Task: estimate the DFT-PBEsol result for NbHfCa2Se6 [No. 123].
Answer: V/N 26 Å^3/atom

Q: What does DFT-PBEsol give for Sb4Te3 [R-3m] (-3% uniaxial strain along [11-20]) (remark: doubtful: it relaxed to a cell whose proportions differ from the given one's by over 8%)?
A: The V/N is 31 Å^3/atom.

Q: What does SevenNet-l3i5+D3(BJ) (machine-learned potential) give for CClF3 [No. 36]?
A: The V/N is 17 Å^3/atom.

Q: What does CHGNet 0.3.0+D3(BJ) (machine-learned potential) give for GePBr [No. 186] (remark: doubtful: it relaxed to a cell whose proportions differ from the given one's by over 8%)?
A: The V/N is 23 Å^3/atom.

Q: What does DFT-r2SCAN give for Ag3Mg [No. 59]?
A: The V/N is 17 Å^3/atom.
Experimentally, Ag3Mg (Pm-3m) has a volume of 17.34 Å³/atom (diffraction).

Q: What does r2SCAN+rVV10 give for CoTaSe5 [No. 63] (+2.25% uniaxial strain along [100])?
A: The V/N is 21 Å^3/atom.

Q: What does PET-OMAD-S (machine-learned potential) give for Al3Ga4N2As5 [No. 44]?
A: The V/N is 19 Å^3/atom.

Q: What does rev-vdW-DF2 give for Pb3MnO8 [No. 166]?
A: The V/N is 13 Å^3/atom.

Q: What does r2SCAN+D3(BJ) give for Mo3TiSSe7 [No. 6]?
A: The V/N is 20 Å^3/atom.

Q: What does DFT-PBEsol give for MoCrV8 [No. 12]?
A: The V/N is 13 Å^3/atom.

Task: estimate the rVV10 result for C16H10HgN4S4 [C2] (-1.6% biaxial strain in the (001) plane).
Answer: V/N 12 Å^3/atom
Measurements on unstrained C16H10HgN4S4 (C2) find a volume of 12.51 Å³/atom (105 K, diffraction).

Task: estimate the SevenNet-0 (machine-learned potential) result for Sn2LaCsO6 [No. 123] (-1% uniaxial strain along [001]).
Answer: V/N 14 Å^3/atom